First-principles data

With r2SCANh+D4, we obtain for the neutral Te vacancy in ordered CdTe0.5Se0.5 [C222, #21] (under -3.6% of biaxial strain in the (110) plane ({100} on the underlying cubic axes), 32-atom cell) a theoretical widest band gap in the vicinity of the Fermi level of 1.857 eV and a theoretical energy gap between occupied and unoccupied states of 1.857 eV.

With HSE06@PBE, we obtain for a neutral Cd-on-Se antisite in Cd3S2Se [P3m1, #156] (24-atom cell) a theoretical widest band gap in the vicinity of the Fermi level of 1.845 eV.

With vdW-DF, we obtain for YSc2Al3N6 [C2/m] a theoretical widest band gap in the vicinity of the Fermi level of 1.082 eV and a theoretical energy gap between occupied and unoccupied states of 1.082 eV.

Calculations on the neutral Sc vacancy (site 2 of 3) in InSc3YN5 [Cm, #8] (30-atom cell) with DFT (PBE) yield a theoretical widest band gap in the vicinity of the Fermi level of 1.329 eV and a theoretical energy gap between occupied and unoccupied states of 0.000 eV.

Calculations on the neutral Se vacancy in Bi2O2Se [I4/mmm, #139] (25-atom cell) with PBE0 (remark: doubtful) yield a theoretical widest band gap in the vicinity of the Fermi level of 1.049 eV.

Calculations on the neutral Sn self-interstitial in stannite SnCdCu2S4 [I-42m, #121] (32-atom cell) with PBE+D3(BJ) yield a theoretical widest band gap in the vicinity of the Fermi level of 0.411 eV and a theoretical energy gap between occupied and unoccupied states of 0.411 eV. When undoped SnCdCu2S4 (I-42m) is measured, the band gap is 1.45 eV.

With HSE06 hybrid DFT, we obtain for InAl4Sb5 [Cm] a theoretical widest band gap in the vicinity of the Fermi level of 1.504 eV and a theoretical energy gap between occupied and unoccupied states of 1.504 eV.

Calculations on a neutral F interstitial in monoclinic HfO2 [P21/c] (24-atom cell) with HSE06 hybrid DFT yield a theoretical widest band gap in the vicinity of the Fermi level of 3.399 eV, a theoretical energy gap between occupied and unoccupied states of 2.304 eV, a net spin magnetic moment per cell of 1 μ_B and a max. atomic spin moment ms of 0.603 μ_B. When undoped HfO2 (monoclinic, P21/c) is measured, the band gap is 5.8 eV.

With DFT (PBE), we obtain for P substituting for O (4-fold site) in hexagonal La2O3 (16.7% P) (remark: doubtful: the moment doesn't fit the electron count, so bands are partly filled on this k-mesh) a theoretical widest band gap in the vicinity of the Fermi level of 0.917 eV and a theoretical energy gap between occupied and unoccupied states of 0.000 eV. Experiment gives undoped La2O3 (P-3m1) a band gap of 5.4 eV.

With LDA (VWN), we obtain for F substituting for O (site 2 of 2) in AlGaO3 [R32, #155] (16.7% F) a theoretical widest band gap in the vicinity of the Fermi level of 2.159 eV and a theoretical energy gap between occupied and unoccupied states of 0.000 eV. In the lab, AlGaO3 (alloy, R-3c) shows a band gap of 6.45 eV (film, XPS energy-loss onset).

With HSEsol, we obtain for HfZrSi2O8 [I-4m2] a theoretical widest band gap in the vicinity of the Fermi level of 6.472 eV and a theoretical energy gap between occupied and unoccupied states of 6.472 eV.

With DFT (PBE), we obtain for spinel MnSc2Se4 a theoretical widest band gap in the vicinity of the Fermi level of 0.346 eV and a theoretical energy gap between occupied and unoccupied states of 0.346 eV.

Calculations on Cd substituting for Al in In2GaAlN4 [P3m1] (1 in 4) with HSEsol yield a theoretical widest band gap in the vicinity of the Fermi level of 1.496 eV and a theoretical energy gap between occupied and unoccupied states of 0.000 eV.

Calculations on a neutral Cl-on-S antisite in sulfohalite (Na6S2O8FCl) (36-atom cell) with HSE06@PBE yield a theoretical widest band gap in the vicinity of the Fermi level of 3.914 eV, a theoretical energy gap between occupied and unoccupied states of 1.975 eV, a net spin magnetic moment per cell of 1 μ_B and a max. atomic spin moment ms of 0.137 μ_B.

With r2SCAN meta-GGA, we obtain for a neutral O vacancy (site 2 of 4) in Hf4Ti2SiGeO16 [P-4m2] (24-atom cell) a theoretical widest band gap in the vicinity of the Fermi level of 3.025 eV and a theoretical energy gap between occupied and unoccupied states of 1.142 eV.

Calculations on HgMgSeTe [R3m, #160] with HSE06@PBE yield a theoretical widest band gap in the vicinity of the Fermi level of 1.130 eV and a theoretical energy gap between occupied and unoccupied states of 1.130 eV.

With r2SCAN meta-GGA, we obtain for Cd substituting for Ga (site 1 of 4) in Ga4Al2P5As [Pmm2] (6.25% Cd) a theoretical widest band gap in the vicinity of the Fermi level of 1.635 eV and a theoretical energy gap between occupied and unoccupied states of 0.000 eV.

Calculations on the neutral O self-interstitial in rutile SnO2 (24-atom cell) with PBEsol+D3(BJ) yield a theoretical widest band gap in the vicinity of the Fermi level of 0.472 eV and a theoretical energy gap between occupied and unoccupied states of 0.472 eV. In experiments on undoped SnO2 (P42/mnm), the band gap is 3.6 eV (bulk).

Calculations on a neutral As-on-Al antisite (site 6 of 6) in ordered AlAs0.5Sb0.5 [P3m1, #156] (48-atom cell) with r2SCAN+D4 yield a theoretical widest band gap in the vicinity of the Fermi level of 0.228 eV and a theoretical energy gap between occupied and unoccupied states of 0.228 eV.

With HSE06@PBE, we obtain for a neutral Si-on-Ge antisite in GeSi2N4 [Cc, #9] (28-atom cell) a theoretical widest band gap in the vicinity of the Fermi level of 4.745 eV and a theoretical energy gap between occupied and unoccupied states of 4.745 eV.

With revPBE, we obtain for N substituting for O (site 2 of 3) in MgSiO3 [C2/m, #12] (1 in 18) a theoretical widest band gap in the vicinity of the Fermi level of 3.429 eV and a theoretical energy gap between occupied and unoccupied states of 0.714 eV. In the lab, undoped MgSiO3 (enstatite, Pbca) shows a band gap of 8.8 eV (300 K, normal-incidence specular reflectance).

With HSE06@PBE, we obtain for a substitutional C atom (site 3 of 3) in open-framework Si (Si24) (1 in 36) (remark: doubtful) a theoretical widest band gap in the vicinity of the Fermi level of 0.699 eV. When undoped Si (Cmcm) is measured, the band gap is 1.29 eV (powder, optical absorption edge).

Calculations on Hg substituting for In in InFe3O6 [R3] (1 in 4) with r2SCAN meta-GGA yield a theoretical widest band gap in the vicinity of the Fermi level of 1.103 eV and a theoretical energy gap between occupied and unoccupied states of 0.000 eV.

Calculations on the neutral N vacancy (next to 1 Al and 4 Sc) in Al2ScN3 [P-3m1, #164] (36-atom cell) with r2SCAN0 (remark: doubtful) yield a theoretical widest band gap in the vicinity of the Fermi level of 1.857 eV, a net spin magnetic moment per cell of 0.000 μ_B and a max. atomic spin moment ms of 0.000 μ_B.